orthorhombic PtSi (Pnma): calculated and measured properties

Formation energy: calculated: PBE -0.667 eV/atom; HSE06, corrected for spin-orbit coupling -0.757 eV/atom; HSE06 -0.801 eV/atom; vdW-DF3-opt2 -0.655 eV/atom; r2SCAN -0.69 eV/atom; LDA -0.741 eV/atom; optB86b-vdW -0.646 eV/atom; PBEsol -0.735 eV/atom; HSEsol -0.824 eV/atom; PET-OMAD-S (machine-learned potential) -0.737 eV/atom; SevenNet-l3i5 (machine-learned potential) -0.679 eV/atom; MS2 -0.556 eV/atom; B3LYP -0.626 eV/atom; BEEF-vdW -0.592 eV/atom | lab: -120 kJ/mol, or -0.62 eV/atom (formation enthalpy, 298.15 K)
Density: calculated: PBE 12.05 g/cm³; LDA 12.55 g/cm³; PBEsol 12.44 g/cm³; r2SCAN+rVV10 12.39 g/cm³; revTPSS 12.52 g/cm³; r2SCAN 12.29 g/cm³ | lab: 12.4 g/cm³ (300 K)
Thermal expansion at 300 K: calculated: PBEsol 8.546 10⁻⁶/K | lab: 14 10⁻⁶/K (298 K)
Volume: calculated: HSE06 14.92 Å³/atom; r2SCAN+rVV10 14.95 Å³/atom; HSE06+D3 14.35 Å³/atom; PBEsol 14.89 Å³/atom; vdW-DF2 17.23 Å³/atom; PBE0 14.93 Å³/atom; r2SCAN 15.08 Å³/atom; WC 15.1 Å³/atom; mBEEF 14.59 Å³/atom; PBE 15.37 Å³/atom; PET-MAD-S 1.6 (machine-learned potential) 15.16 Å³/atom; revTPSS 14.8 Å³/atom; CHGNet 0.3.0 (machine-learned potential) 15.55 Å³/atom; LDA 14.74 Å³/atom | lab: 14.95 Å³/atom (diffraction); 14.79 Å³/atom (diffraction)
Band gap: calculated: mBEEF 0.00 eV; r2SCAN 0.00 eV; r2SCAN+rVV10+SOC 0.00 eV; HSE06 0.00 eV; r2SCAN+SOC 0.00 eV; vdW-DF-cx 0.00 eV; LDA 0.00 eV; mTASK 0.00 eV; PBEsol 0.00 eV; optB88-vdW 0.00 eV; AM05+SOC 0.00 eV; rev-vdW-DF2 0.00 eV; BLYP 0.00 eV; PBE 0.00 eV | lab: 0 eV (B31, a metal, no gap)